First-principles data

W$_{4}$Se$_{5}$Te$_{3}$ [No. 156] / PBE+D3(BJ) / unit-cell parameter a: 3.360 Å / lattice constant c: 26.30 Å
nickel monoxide (NiO) [No. 225] / DFT (PBE) (remark: not the ground state) / near-Fermi-level density of states (DOS, window half-width ≈ 0.4 eV): 0.646 states/eV per atom / near-E$_{F}$ spin polarization: -14.16 % / highest spin moment of any atom: 1.352 μB [experimental value: ordered moment 1.77 μB (for Ni)]
CoCu [No. 166], (11$\bar{2}$0) surface, 6.2 Å film / DFT (PBE) / computed E$_{g}$: 0.00 eV
Ga$_{2}$AlSb$_{3}$ [No. 119], (1 0 0) surface, 6.6 Å film / DFT (PBE) / specific surface energy: 0.50 J m-2
hexagonal tungsten mononitride [No. 187], (11$\bar{2}$0) surface, 8.6 Å film / DFT (PBE) / workfunction: 4.48 eV [experimental value: WN (phase not stated): work function 5 eV (capacitor top electrode material)]
zincblende hafnium monocarbide, (1 1 0) surface, 5.4 Å film / DFT (LDA) (remark: doubtful: it includes the strain energy of another functional's geometry) / specific surface energy: 2.36 J m-2 [experimental value: HfC (phase not stated): mean surface energy 1.825 J/m² (1773 K, multiphase equilibrium)]
cubic lanthanum dihydride / DFT (PBEsol) / mean atomic volume: 14.6 Å^3/atom [experimental value: volume 15.09 Å³/atom (diffraction)]
Cu3AsSe4 [I-42m] / SCAN / near-Fermi-level density of states (DOS, window half-width ≈ 0.4 eV): 0.323 states/eV per atom
4Hb-TaSe2 [P63/mmc], As substituting for Se (site 1 of 2), 1 in 24 / PBE+D3(BJ) / substitutional energy: 0.99 eV
beta-Si3N4 [P63/m] / DFT (PBE) / mean atomic volume: 10.6 Å^3/atom [experimental value: volume 10.40 Å³/atom (295 K, diffraction)]
Li$_{4}$CdP$_{2}$ [No. 166], (11$\bar{2}$0) surface, 6.6 Å film / DFT (r2SCAN) / ionization potential: 4.35 eV
Sc$_{5}$InN$_{6}$ [No. 164], neutral N vacancy defect (Vac$_{\mathrm{N}}$) (site 1 of 3), 48-atom cell, from the pure elements / DFT (PBEsol) / formation enthalpy: 3.55 eV
Hf$_{3}$S$_{5}$Se [No. 146] / PBE+D3(BJ) / computed minimum vertical band gap: 1.447 eV [experimental value: Hf3S5Se (alloy, P-3m1): band gap 1.73 eV (300 K, optical absorption edge)]
Mg$_{5}$Se$_{2}$Te$_{3}$ [No. 12], (1 0 0) surface, 4.6 Å film / DFT (PBE) / specific surface energy: 0.26 J m-2
Sn$_{2}$S$_{3}$Te [No. 166] / DFT (PBEsol) / formation energy: -0.33 eV/atom
PdCoSi$_{4}$ [No. 123], Cu-for-Co substitution (Cu$_{\mathrm{Co}}$), 25% Cu / DFT (PBEsol) / near-Fermi-level density of states (DOS, window half-width ≈ 0.4 eV): 0.294 states/eV per atom
AgCu$_{5}$Sn$_{2}$ [No. 25] / SevenNet-0 (machine-learned potential) / modulus of rigidity (Hill average): 17.67 GPa / Young's modulus (Voigt–Reuss–Hill average): 50.18 GPa / Hill-averaged Poisson ratio: 0.420
Ge$_{3}$C [No. 160], (11$\bar{2}$0) surface, 7.1 Å film / DFT (LDA) / specific surface energy: 0.84 J m-2
rutile titania / hybrid DFT (HSE06) / computed largest gap near E$_{F}$: 3.376 eV / computed gap between the highest occupied and lowest unoccupied levels: 3.376 eV [experimental value: band gap 3.0 eV (rutile, direct)]
Ti$_{2}$CN [No. 166], neutral Ti vacancy defect (Vac$_{\mathrm{Ti}}$), 28-atom cell, from the pure elements / MACE-MPA-0 (machine-learned potential) / formation enthalpy: 5.81 eV
MgZnSe2 [R-3m], P substituting for Se, 1 in 26 / r2SCAN+rVV10 (remark: doubtful: it includes the strain energy of another functional's geometry) / substitutional energy: 2.37 eV
SiO2 [C2221], (110) surface, 12.9 Å film / SevenNet-l3i5 (machine-learned potential) / specific surface energy: 1.66 J m-2 [experimental value: SiO2 (phase not stated): mean surface energy 0.287 J/m²]
Li$_{4}$BaN$_{2}$ [No. 141] / PET-OMat-S (machine-learned potential) / lowest Γ-point phonon frequency excluding acoustic modes (imaginary reported as negative): 37.80 cm⁻¹
YGe$_{2}$NbO$_{8}$ [No. 82], neutral interstitial O (O$_{\mathrm{i}}$), 24-atom cell, from the pure elements / MACE-MPA-0 (machine-learned potential) / formation enthalpy: 1.76 eV
SiGe$_{5}$N$_{8}$ [No. 6] / DFT (PBEsol) (remark: doubtful) / formation energy: -0.32 eV/atom
Al$_{2}$TeSe [No. 160], 2D form, 1 layer / PBE+D3(BJ) / formation energy: -0.38 eV/atom
gallium bismuthide (GaBi), thin (110)-oriented layer, about 9 Å thick, with Sb for the outermost Bi / HSEsol / electron affinity (EA): 4.08 eV
MoSSe [No. 6], 2D form, 1 layer / PBE+D3(BJ) (remark: doubtful) / electron affinity (EA): 4.34 eV
Hf$_{3}$CN$_{2}$ [No. 164], (10$\bar{1}$0) surface, 8.4 Å film / DFT (PBE) / mean distance to the closest neighbouring atom: 2.142 Å / slab thickness d between the centres of the outermost atoms: 7.100 Å / shortest interatomic distance: 2.022 Å
Pb$_{2}$SnI$_{6}$ [No. 164], neutral Sn vacancy defect (Vac$_{\mathrm{Sn}}$), 36-atom cell, from the pure elements / DFT (PBEsol) (remark: doubtful: it includes the strain energy of another functional's geometry) / formation enthalpy: 2.37 eV
In6TeS5, sheet / DFT (PBEsol) / formation energy: -0.49 eV/atom
sinoite (disilicon dinitride oxide), (0 1 0) surface, 8.3 Å film / DFT (PBE) / ionization potential: 6.54 eV